First-principles data

Within PET-OMat-S (machine-learned potential), Al7Ru2Nb3 (space group Fmmm) (remark: without LO-TO splitting) is found to have a top optical phonon of 358 cm-1. Sb2O3 (space group Fd-3m) (-0.5% biaxial strain in the (001) plane) was studied in HSE06@PBE, where its computed smallest direct gap equals 4.177 eV. In the lab, unstrained Sb2O3 (orthorhombic, Pccn) shows an optical gap of 3.3 eV. Within DFT-PBEsol, InN (space group F-43m) (+3% uniaxial strain along [110]) (remark: without LO-TO splitting) is found to have a top optical phonon of 453 cm-1. Experimentally, InN (F-43m) has a highest zone-centre phonon of 457 cm⁻¹ (film, Raman scattering). Mo2SeS3 (space group P3m1) was studied in DFT (LDA), where its volume equals 17.5 Å³/atom.